Compound, Space group, System, Functional, Remark, Volume [Å^3/atom], experimental value
Sb2AlP2As, P-3m1, -, SG4, -, 20, -
Ca2BiSbO6, R-3, -, MACE-MPA-0 (machine-learned potential), -, 15, -
In2Ga2PAs3, P3m1, +3.6% uniaxial strain along [0001], r2SCAN+rVV10+SOC, -, 25, -
Y3RhAl3Sn2, P-62m, -, MACE-MPA-0 (machine-learned potential), -, 22, -
WAu5, Cmmm, -, r²SCAN, -, 17, -
Li2O, Pnma, -0.8% uniaxial strain along [100], DFT-LDA, -, 7, unstrained Li2O (Fm-3m): volume 8.22 Å³/atom (diffraction)
KBC, P63/mmc, -, SevenNet-0 (machine-learned potential), doubtful: it relaxed to a cell whose proportions differ from the given one's by over 8%, 13, -
FrBiN2, Fd-3m, -, LDA+SOC, -, 26, -
Ti2NbIn, Cmmm, -, GGA-PBEsol, -, 18, -
BaAuP, P63/mmc, -, GGA-PBEsol, -, 25, -
RbAgSb2S4, C2, -, MACE-MPA-0 (machine-learned potential), -, 33, -
Te4O9, R-3, -, MACE-MPA-0+D3(BJ) (machine-learned potential), -, 14, volume 13.97 Å³/atom (diffraction)